{"compound": "AgInSe2O8", "space_group": "C2/m", "method": "HSE06+BSE", "electron–hole binding energy of the lowest direct excitonic state [eV]": 0.611}
{"compound": "ordered Mg0.5Zn0.5Sc", "space_group": "Fm-3m", "method": "PBEsol", "mean atomic volume [A^3/atom]": 19.9}
{"compound": "YNi2Ga4", "space_group": "I4/mmm", "method": "r2SCAN+rVV10", "E_f [eV per atom]": -0.36}
{"compound": "ordered Sn0.125Si0.875", "space_group": "I-42m", "method": "LDA+SOC", "theoretical Eg [eV]": 0.31}
{"compound": "SrCu2SiTe4", "space_group": "I222", "method": "PBEsol", "remark": "doubtful: it relaxed to a cell whose proportions differ from the given one's by over 8%", "mean atomic volume [A^3/atom]": 27.5}
{"compound": "LiTiRuAs", "space_group": "F-43m", "method": "optPBE-vdW", "reciprocal of the direction-averaged inverse hole effective mass [m_0]": 0.789, "Voigt–Reuss–Hill shear modulus [GPa]": 60.07, "Young's modulus (Voigt–Reuss–Hill average) [GPa]": 158.3, "elastic stiffness c11 [GPa]": 189.4, "elastic stiffness c12 [GPa]": 122.6}
{"compound": "Si2SnGe", "space_group": "Cc", "method": "PBEsol", "wavenumber of the lowest-lying optical phonon at the Brillouin zone centre (negative if imaginary) [1/cm]": 68.62}
{"compound": "Nb2Ga", "space_group": "P-62m", "system": "lattice fixed to that of Nb2Si", "method": "LDA", "near-Fermi-level density of states (DOS, window half-width ≈ 0.2 eV) [states/eV per atom]": 0.657}
{"compound": "Ta6GaSb", "space_group": "Pm-3", "method": "PET-OMat-S (machine-learned potential)", "Voigt–Reuss–Hill shear modulus [GPa]": 48.03, "Young's modulus (Voigt–Reuss–Hill average) [GPa]": 132.4, "elastic stiffness c11 [GPa]": 249.2, "elastic stiffness c12 [GPa]": 147.1, "elastic stiffness c44 [GPa]": 46.12, "Poisson's ratio νH in the Hill approximation": 0.378}
{"compound": "Bi2Se2Te", "space_group": "Immm", "method": "r²SCAN", "calculated density [g/cm3]": 6.737, "mean nearest-neighbour distance [Å]": 2.968, "cell parameter a [Å]": 4.297, "lattice parameter b [Å]": 5.845, "cell parameter along the c axis [Å]": 13.81, "⟨dNN⟩ (Bi site, 6-fold coordination) [Å]": 3.000, "expt.": "Bi2Se2Te (tetradymite structure, R-3m): density = 7.94 g/cm³ (from X-ray cell)"}
{"compound": "ordered Ga0.75Al0.25P0.5As0.5", "space_group": "R3m", "system": "ε_biax = +3% in the (11-20) plane", "method": "PBEsol", "remark": "without LO-TO splitting", "highest optical phonon frequency at Γ [1/cm]": 402}
{"compound": "TiIr", "space_group": "Cmmm", "method": "HSE06", "near-Fermi-level density of states (DOS, window half-width ≈ 0.2 eV) [states/eV per atom]": 0.325, "average vF [10⁵ m/s]": 3.930}
{"compound": "B2NP", "space_group": "P-4m2", "system": "+2% axial strain along [001] at fixed cross-section", "method": "LDA (VWN)", "theoretical Eg [eV]": 0.56}
{"compound": "YPdP", "space_group": "P63/mmc", "method": "HSE06", "bulk elastic modulus [GPa]": 122}
{"compound": "NbCuRhAl", "space_group": "P4mm", "method": "PBEsol", "E_f [eV per atom]": -0.45}
{"compound": "magnesium orthosilicate", "space_group": "Fddd", "method": "r²SCAN", "remark": "without LO-TO splitting", "highest optical phonon frequency at Γ [1/cm]": 991, "expt.": "Mg2SiO4 (spinel, Fd-3m): highest zone-centre phonon = 837 cm⁻¹ (powder, micro-Raman)"}